First-principles data

We ran r2SCAN on the (11-20) face of CdSnSeTe in R3m, #160 (8.5 Å film) and found that its valence band maximum below the vacuum level is 4.63 eV.
We ran PBEsol on a two-dimensional (2D) nanosheet of Ga6TeSe2S3 (remark: doubtful) and found that its valence band maximum below the vacuum level is 6.04 eV.
When the (010) face of SiGe in Amm2, #38 (9.9 Å film, hydrogen-capped) is calculated with PBE, the valence band maximum below the vacuum level is 4.48 eV.
When a two-dimensional (2D) nanosheet of In2SeS in P3m1, #156 (3 layers) is calculated with HSE06@PBE (remark: doubtful), the valence band maximum below the vacuum level is 6.16 eV.
When the (11-20) face of In2NP in R3m, #160 (5.7 Å film) is calculated with PBEsol, the valence band maximum below the vacuum level is 5.03 eV.
We ran PBEsol on the (100) face of tetragonal MgH2 (15.6 Å film) and found that its valence band maximum below the vacuum level is 6.00 eV.
We ran PBE on a slab model of the (11-20) surface of indium gallium aluminum arsenide InGaAlAs3 (about 8 Å thick (on the ordered crystal's own axes), with Sb for the outermost As) and found that its valence band maximum below the vacuum level is 4.81 eV.
When a slab model of the (010) surface of Au2K2GeSe4 (about 10 Å thick (on the ordered crystal's own axes)) is calculated with PBE, the valence band maximum below the vacuum level is 5.09 eV.
We ran PBE0 on the (100) face of ScPO4 in I-4, #82 (5.7 Å film) and found that its valence band maximum below the vacuum level is 9.35 eV.
When the (010) face of gallium aluminum arsenide Ga3AlAs4 in Cm, #8 (8.1 Å film) is calculated with PBEsol, the valence band maximum below the vacuum level is 5.30 eV.
We ran PBE on a slab model of the (110) surface of indium arsenide InAs (about 9 Å thick, with Sb for the outermost As) and found that its valence band maximum below the vacuum level is 4.29 eV.
We ran LDA on a two-dimensional (2D) nanosheet of indium sulfide InS in P6_3/mmc, #194 (4 layers) and found that its valence band maximum below the vacuum level is 6.09 eV.
When the (010) surface of Ga3AlN4 in Cm (8.0 Å film) is calculated with HSE06@PBE, the valence band maximum below the vacuum level is 6.62 eV.
When the (11-20) face of GeSi2C2Sn in P3m1, #156 (5.2 Å film) is calculated with PBEsol, the valence band maximum below the vacuum level is 4.57 eV.
Experimentally, WS2 (R3m) has an ionisation energy of 5.74 eV (film, 1 layer). We ran r2SCAN on a two-dimensional (2D) nanosheet of tungsten sulfide WS2 in P6_3/mmc, #194 (4 layers) and found that its valence band maximum below the vacuum level is 5.26 eV.
When the (001) face of cadmium tin oxide CdSnO3 in C2/m, #12 (14.4 Å film) is calculated with PBEsol, the valence band maximum below the vacuum level is 7.26 eV.
When the (11-20) face of SnPbSSe in R3m, #160 (6.3 Å film) is calculated with HSE06, the valence band maximum below the vacuum level is 4.43 eV.
We ran HSE03 on a sheet of MgCdCl4 and found that its valence band maximum below the vacuum level is 8.75 eV.
When the (11-20) face of lithium bismuth niobium oxide Li2BiNbO6 in R-3, #148 (5.1 Å film) is calculated with LDA, the valence band maximum below the vacuum level is 7.04 eV.
When the (100) face of indium gallium phosphide InGaP2 in Pmn2_1, #31 (8.0 Å film) is calculated with HSEsol, the valence band maximum below the vacuum level is 5.92 eV.
Experimentally, MoTe2 (P63/mmc) has an ionisation energy of 4.9 eV ((0001) face, photoemission). When a two-dimensional (2D) nanosheet of alpha-MoTe2 (3 layers) is calculated with LDA, the valence band maximum below the vacuum level is 5.04 eV.
When a two-dimensional (2D) nanosheet of barium lead tin fluoride BaPbSn2F8 is calculated with PBE, the valence band maximum below the vacuum level is 6.02 eV.
When the (110) face of θ-Al2O3 (5.7 Å film) is calculated with LDA, the valence band maximum below the vacuum level is 7.58 eV.
When the (0001) surface of ilmenite NiTiO3 in R-3 (18.4 Å film) is calculated with PBEsol+U, the valence band maximum below the vacuum level is 7.79 eV.